Simulation summary

TASK run on SrO₂ (space group Pnma), +1.6% biaxial strain in the (001) plane finished: calculated lowest direct bandgap = 4.659 eV
r2SCAN+rVV10 run on Sn₄H₈N₂S₂ (space group C2/c), -2% biaxial strain in the (001) plane finished: calculated energy gap = 1.7 eV
MACE-MPA-0 (machine-learned potential) run on Cr₇Ga₃ (space group C2/m) finished: B0 = 125 GPa
PET-OMat-S (machine-learned potential) run on Hf₂Co₆C (space group Fm3̄m) finished: B0 = 207 GPa
PET-OMAD-S (machine-learned potential) run on Ruddlesden-Popper Ba₂SnO₄ (space group I4/mmm) finished: average volume per atom = 16 Å3/atom; vs measured: volume 16.17 Å³/atom (diffraction)
DFT-PBEsol run on Ta₂Ir₅Co (space group Amm2) finished: average volume per atom = 14 Å3/atom
DFT (LDA) run on ordered Zr₀.₅Ti₀.₅Te₂ (space group P2/m), +2% uniaxial strain along [001] finished: average volume per atom = 26 Å3/atom
r2SCAN+D3(BJ) run on Sb₃AsS₃ (space group R3̄m), -0.75% biaxial strain in the (0001) plane finished: length of lattice vector a = 3.889 Å, length of lattice vector c = 79.85 Å, crystal density = 5.110 g/cm3, nearest-neighbor distance averaged over all atoms = 2.694 Å, d_min(Sb–first shell) = 2.652 Å, longest Sb bond length in the first coordination shell = 2.882 Å
DFT-HSE06 run on chalcopyrite AgInSe2 (space group I-42d) finished: average volume per atom = 28 Å3/atom; vs measured: volume 27.27 Å³/atom (diffraction)
DFT-PBEsol run on Fe₂In₃ (space group P3̄m1) finished: enthalpy of formation = 0.1 eV per atom
mBEEF run on MnCo₂Al (space group Pm3̄m) (remark: doubtful: the average over energy may be far from the value at the Fermi level itself, and can even change the other way) finished: N(E) within ~0.4 eV of EF = 0.752 states/eV per atom
DFT-r2SCAN run on La₂Ni₄ZnGa₃ (space group P4̄m2), +1.2% uniaxial strain along [110] finished: average volume per atom = 17 Å3/atom
revTPSS run on Mg₂Ni (space group Fm3̄m) (remark: doubtful: it includes the strain energy of another functional's geometry) finished: enthalpy of formation = 0.2 eV per atom; vs measured: Mg2Ni (P6222): formation enthalpy -51.9 kJ/mol, or -0.179 eV/atom
HSE06+D3 run on C₆HCl₂N₃O₆ (space group C2), at 1.5 GPa finished: average volume per atom = 13 Å3/atom
PBEsol+DMFT run on PrMo₂Si₂C (space group P4/mmm), -2.25% biaxial strain in the (001) plane finished: largest lasting magnetic moment of any d shell in the paramagnetic regime = 0.126 μ_B, highest instantaneous on-site magnetic moment of the d electrons = 1.714 μ_B, effective mass enhancement = 1.090
DFT-r2SCAN run on beta-Li₃TaO₄, -1% uniaxial strain along [100] (remark: doubtful) finished: reciprocal of the direction-averaged inverse hole effective mass = 1.858 m₀
DFT-HSE06 run on Se (space group Pm3̄m) finished: average volume per atom = 22 Å3/atom; vs measured: Se (P21/c): volume 29.25 Å³/atom (150 K, diffraction)
DFT-PBEsol run on FeMn (space group Pmma) finished: N(E) within ~0.2 eV of EF = 1.189 states/eV per atom, average band velocity magnitude at EF = 2.966 10⁵ m/s
DFT-r2SCAN run on Hf2V3Co (space group R-3m), at 15 GPa finished: average volume per atom = 14 Å3/atom
M06-SX run on ordered Pb₂CdTe₀.₅S₀.₅Se₂ (space group C2), +1.6% biaxial strain in the (100) plane finished: calculated energy gap = 1.1 eV
vdW-DF-C09 run on AuAg₄ (space group I4/mmm) (remark: doubtful: it includes the strain energy of another functional's geometry) finished: enthalpy of formation = 0.0 eV per atom
DFT-HSE06 run on Rb₂KAs (space group P6₃/mmc) finished: enthalpy of formation = -0.3 eV per atom
r2SCAN+rVV10 run on Ta₃Pb (space group I4̄2m) finished: N(E) within ~0.4 eV of EF = 0.526 states/eV per atom
DFT-HSE06 run on La₂RhCuB₂N₂ (space group P4̄m2) finished: average volume per atom = 14 Å3/atom
DFT-PBEsol run on AlB₄NP₄ (space group R3m), at 5 GPa finished: N(E) within ~0.2 eV of EF = 0.191 states/eV per atom
DFT-HSE06 run on PbTiGeO₅ (space group C2/c) finished: Pb-site bond length averaged over the 7 nearest neighbours = 2.583 Å
PET-MAD-S 1.6 (machine-learned potential) run on LiGaSTe (space group Cc) finished: enthalpy of formation = -1.0 eV per atom
DFT (LDA) run on Ba₃SiS (space group Imma) finished: enthalpy of formation = -1.1 eV per atom
BLYP run on CaZrNb₂O₈ (space group I4̄m2), +4.5% shear strain between [110] and [001] finished: calculated energy gap = 3.3 eV
DFT-r2SCAN run on CoHgF₂ (space group R3̄m), spins up-up-down-down finished: magnetic moment = 0.0 μ_B/atom
HSEsol run on Ta6NiAl (space group Pm-3) finished: calculated energy gap = 0.0 eV
DFT-HSE06 run on RbMgCrI6 (space group P312) finished: enthalpy of formation = -1.1 eV per atom